| Crystal | Space group | System | Theory | Remark | Result | measured |
|---|---|---|---|---|---|---|
| CuAu-ordered GaAlAs2 | P-4m2 | In substituting for Ga, 1 in 8 | HSE06@PBE | - | theoretical widest gap near the Fermi level 1.707 eV; theoretical gap between filled and empty levels 1.707 eV | - |
| Cd8Se5Te3 | Cm, monoclinic | - | PBE0@PBE | - | theoretical widest gap near the Fermi level 1.658 eV; theoretical gap between filled and empty levels 1.658 eV | - |
| Ge3Sn3N8 | R-3m, rhombohedral | point defect Al_Sn, substituted fraction x = 1/6 | mBJ | - | theoretical widest gap near the Fermi level 1.677 eV; theoretical gap between filled and empty levels 0.000 eV | - |
| Cu2GaAlO4 | P-3m1 | neutral Cu vacancy, 32-atom cell | HSE06+D3(BJ) | - | theoretical widest gap near the Fermi level 2.141 eV; theoretical gap between filled and empty levels 0.000 eV; net spin moment of the cell 1 μB; largest spin moment on one atom 0.226 μB | undoped CuAl0.5Ga0.5O2 (alloy, R-3m): band gap 2.84 eV (optical absorption) |
| Y2Sc2In3N7 | Imm2, orthorhombic | - | HSE03 | - | theoretical widest gap near the Fermi level 2.057 eV; theoretical gap between filled and empty levels 2.057 eV | - |
| SiO2 | C2, monoclinic | - | HSE06@PBE | - | theoretical widest gap near the Fermi level 7.464 eV; theoretical gap between filled and empty levels 7.464 eV | SiO2 (phase not stated): band gap 9.0 eV (300 K) |
| normal spinel Zn2SnO4 | - | point defect Zn_Sn⁰, 28-atom host supercell | HSE03 | doubtful | theoretical widest gap near the Fermi level 1.495 eV; net spin moment of the cell 2 μB; largest spin moment on one atom 0.320 μB | - |
| ZnCdC2O6 | R-3 | - | PBE0@PBE | - | theoretical widest gap near the Fermi level 5.746 eV; theoretical gap between filled and empty levels 5.746 eV | - |
| Al3PAs2 | Imm2, orthorhombic | - | PBE+D3 | - | theoretical widest gap near the Fermi level 1.591 eV; theoretical gap between filled and empty levels 1.591 eV | - |
| AlSb | F-43m | neutral Sb vacancy, 32-atom cell | GGA-PBE | doubtful | theoretical widest gap near the Fermi level 0.476 eV | undoped AlSb (sphalerite, F-43m): band gap 1.6 eV (298 K) |
| C3Si | P3m1, trigonal | - | vdW-DF2 | - | theoretical widest gap near the Fermi level 1.869 eV; theoretical gap between filled and empty levels 1.869 eV | - |
| TiSn2S6 | P-3m1, trigonal | point defect S_Sn⁰, 36-atom host supercell | HSE03 | doubtful: the cells may differ in a second way, such as a distortion that only some of them made, so their differences needn't come from the stated change | theoretical widest gap near the Fermi level 1.068 eV; theoretical gap between filled and empty levels 1.068 eV | - |
| monoclinic HfO2 | P21/c, monoclinic | - | HSE06@PBE | - | theoretical widest gap near the Fermi level 5.877 eV; theoretical gap between filled and empty levels 5.877 eV | band gap 5.7 eV (monoclinic) |
| inverse spinel MgGa2O4 | Imma | - | r²SCAN+D3(BJ) | - | theoretical widest gap near the Fermi level 3.444 eV; theoretical gap between filled and empty levels 3.444 eV | - |
| Hf3ZrS5Se3 | Pm, monoclinic | - | LDA | - | theoretical widest gap near the Fermi level 0.490 eV; theoretical gap between filled and empty levels 0.490 eV | - |
| CdAs2 | I4122, tetragonal | point defect Al_Cd, substituted fraction x = 1/8 | r²SCAN | - | theoretical widest gap near the Fermi level 0.406 eV; theoretical gap between filled and empty levels 0.000 eV | undoped CdAs2 (I4122): band gap 1.0 eV (298 K) |
| ZrTi3O8 | P2 | - | GGA-PBEsol | - | theoretical widest gap near the Fermi level 2.791 eV; theoretical gap between filled and empty levels 2.791 eV | - |
| In3Ga2AlP6 | Cm | N substituting for P (site 4 of 6), 1 in 18 | HSE06@PBE | - | theoretical widest gap near the Fermi level 1.335 eV; theoretical gap between filled and empty levels 1.335 eV | - |
| baddeleyite (ZrO2) | - | point defect Nb_Zr, substituted fraction x = 1/8 | HSE06@PBE | - | theoretical widest gap near the Fermi level 3.942 eV; theoretical gap between filled and empty levels 1.061 eV; net spin moment of the cell 1 μB; largest spin moment on one atom 0.600 μB | undoped ZrO2 (monoclinic, P21/c): band gap 5.83 eV (direct) |
| TiO2-II | Pbcn | - | PBE0 | - | theoretical widest gap near the Fermi level 4.887 eV; theoretical gap between filled and empty levels 4.887 eV | TiO2 (Pbcn): band gap 3.18 eV (powder, nanostructure, valence-loss EELS and UV-VIS diffuse reflectance) |
| 2H-CuInO2 | P63/mmc | neutral Cu vacancy, 32-atom cell | HSEsol | - | theoretical widest gap near the Fermi level 1.419 eV; theoretical gap between filled and empty levels 0.000 eV; net spin moment of the cell 0.999 μB; largest spin moment on one atom 0.205 μB | - |
| Zn2InAl3O8 | P1, triclinic | - | GGA-PBE | - | theoretical widest gap near the Fermi level 2.214 eV; theoretical gap between filled and empty levels 2.214 eV | - |
| WMo3S4Se4 | P3m1 | - | PBE0@PBE | - | theoretical widest gap near the Fermi level 1.573 eV; theoretical gap between filled and empty levels 1.573 eV | - |
| Mg2ZnO3 | P-3m1 | Cl substituting for O (next to 3 Mg and 3 Zn), 1 in 12 | HSE | - | theoretical widest gap near the Fermi level 3.299 eV; theoretical gap between filled and empty levels 0.000 eV | - |
| BaMg2Bi2 | P-3m1 | under +1.5% of biaxial strain in the (0001) plane | GGA-PBE | - | theoretical widest gap near the Fermi level 0.372 eV; theoretical gap between filled and empty levels 0.372 eV | - |
| hexagonal LiO | P63/mmc | S substituting for O, 1 in 16 | GGA-PBE | - | theoretical widest gap near the Fermi level 1.522 eV; theoretical gap between filled and empty levels 1.522 eV | undoped LiO (P63/mmc): optical gap 3.0 eV (powder, 295 K, UV/Vis diffuse reflectance) |
| Na6Cl5Br | C2/m | neutral Br-on-Cl antisite (site 1 of 3), 36-atom cell | RPBE | - | theoretical widest gap near the Fermi level 4.935 eV; theoretical gap between filled and empty levels 4.935 eV | - |
| wurtzite CdS | - | - | B3LYP | - | theoretical widest gap near the Fermi level 2.663 eV; theoretical gap between filled and empty levels 2.663 eV | band gap 2.42 eV (hexagonal) |
| ZrS2 | - | point defect V_Zr⁰ in a sheet, 36-atom host supercell | HSE | - | theoretical widest gap near the Fermi level 2.007 eV; theoretical gap between filled and empty levels 2.007 eV | - |
| HfThSi2O8 | I-4m2 | - | HSEsol | - | theoretical widest gap near the Fermi level 6.447 eV; theoretical gap between filled and empty levels 6.447 eV | - |
| InGa2N3 | P3m1, trigonal | - | PBE+D3(BJ) | - | theoretical widest gap near the Fermi level 0.405 eV; theoretical gap between filled and empty levels 0.405 eV | - |
| In3Al2P5 | Imm2, orthorhombic | point defect In_Al⁰, 30-atom host supercell | GGA-PBE | - | theoretical widest gap near the Fermi level 1.165 eV; theoretical gap between filled and empty levels 1.165 eV | In3Al2P5 (alloy, P63mc): band gap 2.23 eV (nanostructure, 300 K, photoluminescence) |